GGA-PBE run on Ru3Ta (space group Pm-3m, #221) (remark: without LO-TO splitting) finished: highest phonon wavenumber at q = 0 (without LO–TO splitting) = 197 cm⁻¹
r2SCAN meta-GGA run on Cu5F8Ni (space group R-3m, #166) finished: magnetization M = 0.21 μ_B/atom
PET-OMAD-S (machine-learned potential) run on ordered W0.5Mo0.5O3 (space group P21/c, #14) finished: energy relative to the Cmm2 phase (form 1) = 40.98 meV atom⁻¹
CHGNet 0.3.0+D3(BJ) (machine-learned potential) run on orthorhombic Se2Si (space group Ibam, #72), -1.5% isotropic strain within the (001) plane (remark: without LO-TO splitting) finished: highest phonon wavenumber at q = 0 (without LO–TO splitting) = 425 cm⁻¹ [expt.: unstrained Se2Si (bulk chain structure of edge-sharing tetrahedra, Ibam): highest zone-centre phonon = 515 cm⁻¹ (Raman)]
GGA-PBEsol run on Ir2PdSi4Ti (space group Pm, #6) finished: E_f = -0.50 eV per atom
r2SCAN meta-GGA run on C54 Si2Ti, -1% isotropic strain within the (001) plane finished: DOS within ~0.2 eV of EF = 0.345 states/eV per atom
PET-OMat-S (machine-learned potential) run on O2Si (space group Cc, #9), uniaxial strain ε = -3.6% along [010] finished: volume per atom = 15.1 Å³ per atom [expt.: unstrained O2Si (Cc): volume = 14.65 Å³/atom (diffraction)]
PBE+U run on CdGd2O2Se2 (space group P42/nmc, #137) finished: lattice parameter a = 3.954 Å, unit cell dimension c = 18.77 Å
GGA-PBEsol run on siderite (CFeO3) (space group R-3c, #167) finished: theoretical density = 4.096 g/cc, average distance from each atom to its closest neighbor = 1.457 Å, lattice parameter a = 4.675 Å, unit cell dimension c = 14.89 Å, mean Fe-site bond distance (CN = 6) = 2.110 Å [expt.: density = 4 g/cm³ (siderite, specific gravity of mineral), a = 4.689, c = 15.373 Å (siderite)]
r2SCAN meta-GGA run on AlLa2O6Sc (space group I4/m, #87), +3% isotropic strain within the (001) plane finished: lattice strain Δd/d0 of the (001) planes = -1.775 %
GGA-PBEsol run on Cu2Pt (space group Immm) finished: theoretical density = 14.02 g/cc, average distance from each atom to its closest neighbor = 2.590 Å, lattice parameter a = 2.692 Å, b = 3.602 Å, unit cell dimension c = 7.871 Å, mean Cu-site bond distance (CN = 12) = 2.620 Å
GGA-PBEsol run on BaSrTi2O6 (space group Cm), -0.5% uniaxial strain along [010] finished: lattice parameter a = 7.967 Å, b = 7.815 Å, unit cell dimension c = 3.940 Å, theoretical density = 5.641 g/cc, average distance from each atom to its closest neighbor = 2.060 Å, minimum first-shell coordination distance d_min of Ti = 1.864 Å
DFT-LDA run on NbO4Ti (space group I-4m2, #119), uniaxial strain ε = +1.6% along [110] finished: magnetization M = 0.00 μ_B/atom
GGA-PBE run on O6Si2Zr (space group C222, #21), +1.5% shear, axes [001] and [100] finished: elastic strain energy = 0.208 meV atom⁻¹, shear stress τ = 0.279 GPa
DFT-LDA run on ordered Zn0.5Hg0.5S0.5Te0.5 (space group Pmm2, #25), +3% shear, axes [100] and [001] finished: elastic strain energy = 2.126 meV atom⁻¹, shear stress τ = 0.896 GPa
GGA-PBEsol run on CGeSi2 (space group Pm, #6), uniaxial strain ε = +1.6% along [001] finished: longest Si bond length in the first coordination shell = 2.389 Å
PET-OMat-S (machine-learned potential) run on ordered Hf0.5Zr0.5SnSe4, ultrathin sheet, ε = +2.4% along the shortest lattice translation, zero transverse strain finished: elastic strain energy = 4.489 meV atom⁻¹, in-plane uniaxial stress (+ tensile, − compressive) = 1.344 N/m
rVV10 run on YGe2SbTe5 (space group P3m1), P3m1 order with 10% unlike pairs finished: volume per atom = 32.1 Å³ per atom
GGA-PBE run on H2MoO6Sn (space group R-3, #148) finished: electron effective mass m* = 0.98 m_e
DFT-LDA run on FePt3 (space group P4/mmm, #123) finished: DOS within ~0.4 eV of EF = 1.020 states/eV per atom, largest on-site spin moment = 3.136 μ_B [expt.: FePt3 (Cu3Au type, Pm-3m): ordered moment = 3.3 μB (for Fe, 0 K, saturation moment)]
HSE06@PBE run on cristobalite-type AsBO4 (space group I-4, #82) finished: calculated band gap = 6.34 eV
DFT-LDA run on CoFe3 (space group Cmmm, #65), uniaxial ε_[010] = +3%, ε⊥ = 0 finished: DOS within ~0.2 eV of EF = 0.778 states/eV per atom, Fermi velocity averaged over the Fermi surface = 3.315 10⁵ m/s, DOS spin polarization near EF = -27.50 %, largest on-site spin moment = 2.554 μ_B
MACE-MPA-0 (machine-learned potential) run on GeHfO6Ti (space group Imm2, #44) finished: lowest zone-center optical phonon frequency (negative if imaginary) = -235.2 cm⁻¹
GGA-PBEsol run on CuHg3 (space group I4/mmm, #139) finished: volume per atom = 19.2 Å³ per atom
optB88-vdW run on ClNPt2 (space group P-4m2, #115) finished: C44 = 28.64 GPa, VRH Poisson's ratio = 0.376, polycrystalline longitudinal sound velocity = 3.866 km s⁻¹, polycrystalline transverse sound velocity = 1.721 km s⁻¹, Debye temperature derived from elastic moduli = 230.2 K
HSE06@PBE run on Al2AsGaN4 (space group Pm, #6) finished: calculated smallest direct gap = 2.084 eV
GGA-PBE run on spinel CdCr2Se4 (space group Fd-3m) finished: volume per atom = 22.9 Å³ per atom [expt.: volume = 22.07 Å³/atom (diffraction)]
HSE06@PBE run on In2O5Sr2 (space group Ima2, #46), with the lattice vectors of Ba2In2O5 finished: calculated band gap = 2.09 eV
PET-OMat-S (machine-learned potential) run on AlNbC2 (space group P3m1) finished: bulk elastic modulus = 183 GPa
GGA-PBEsol run on ordered Si0.5Ge0.5 (space group Cm, #8) finished: calculated band gap = 0.19 eV [expt.: Si0.5Ge0.5 (alloy, amorphous): optical gap = 1.45 eV (film, hydrogenated a-Si,Ge:H, about 50 at.% Ge, glow discharge, Tauc plot)]
GGA-PBE run on Er4Ni13C4 (space group Cmmm) (remark: 4f levels left out) finished: calculated gap between occupied and unoccupied bands at the sampled k-points (may overestimate the band gap, reported as 0 below 0.1 eV) = 0.00 eV
PBEsol+D3 run on AgAlCu2 (space group Cmmm, #65) (remark: doubtful: it includes the strain energy of another functional's geometry) finished: E_f = -0.11 eV per atom